## barium zinc mercury phosphide Ba₃ZnHgP₄ [Cm]
AM05 results
volume: 26 Å³ per atom

## zirconium titanium palladium antimonide Zr₂TiPd₄Sb₄ [I4̄2m]
HSE06 hybrid DFT results
volume: 22 Å³ per atom

## Fe₃Ga intermetallic [Cmcm]
PET-OMat-S (machine-learned potential) results
volume: 12 Å³ per atom
measured: Fe3Ga (Pm-3m): volume = 12.67 Å³/atom (diffraction)

## CoPd₄Ni₃ intermetallic [P3m1]
PET-OMat-S (machine-learned potential) results
volume: 13 Å³ per atom

## MgY₂ intermetallic [Cmcm]
MEAM (force field) results
volume: 29 Å³ per atom

## strontium aluminum oxide Sr₃Al₂O₆ [I4/mmm]
r²SCAN+D4 results
volume: 13 Å³ per atom

## Ir₅RhAl₆ intermetallic [Cmmm]
DFT (PBEsol) results
volume: 13 Å³ per atom

## LaYSbO4I [I4/mmm]
DFT (PBEsol) results
volume: 18 Å³ per atom